Simulation summary

Crystal; Symmetry; System; Functional; Remark; Volume per atom [Å³/atom]; observed
ordered InP0.2As0.8; I-4m2, tetragonal; biaxial ε_∥ = +2.4%, (001) plane; rev-vdW-DF2; -; 29.0; -
Y2ScAg; P4mm, tetragonal; -; HSEsol; -; 26.3; -
Ti3Pd5; P4/mmm, tetragonal; biaxial ε_∥ = +0.8%, (110) plane; PET-MAD-S 1.6 (machine-learned potential); -; 15.6; -
Rb2HgGeSe4; I-42m, tetragonal; biaxial ε_∥ = -0.5%, (100) plane; DFT (PBEsol); -; 28.7; -
YCuSnSe2S; Cc; -1.2% biaxial strain in the (100) plane; SevenNet-l3i5 (machine-learned potential); -; 23.6; -
anatase hafnium oxide; I41/amd, tetragonal; -; DFT (PBEsol); -; 13.9; HfO2 (P21/c): volume 11.53 Å³/atom (diffraction)
Ti4Cu3Hg; I4/mmm, tetragonal; -; MACE-MPA-0 (machine-learned potential); -; 15.6; -
Rb2CaMgAs2; P-4m2, tetragonal; -; DFT (PBEsol); -; 30.8; -
Nb2W3C2N3; P3m1, trigonal; -; HSE06 hybrid DFT; -; 10.4; -
ordered Sn0.1Ge0.9; I-4m2, tetragonal; -; optPBE-vdW; -; 25.3; -
In2Ga3P4Sb; R3m, rhombohedral; biaxial ε_∥ = +1.6%, (0001) plane; r2SCAN meta-GGA; -; 24.7; -
BaMn2Bi2; I4/mmm, tetragonal; at 1 GPa; DFT (PBEsol); -; 26.6; -
Ba2Al7Ge; P-4m2, tetragonal; -; HSE06 hybrid DFT; -; 23.5; -
BeTe; P-3m1; -; GFN1-xTB (tight binding); doubtful: it relaxed to a cell whose proportions differ from the given one's by over 8%; 23.8; -
wurtzite ZnO; P63mc; -0.8% biaxial strain in the (10-10) plane; DFT-LDA; -; 11.1; unstrained ZnO (P63mc): volume 11.90 Å³/atom (293 K, diffraction)
LaHfNi2; Amm2, orthorhombic; -; GAM; -; 19.7; -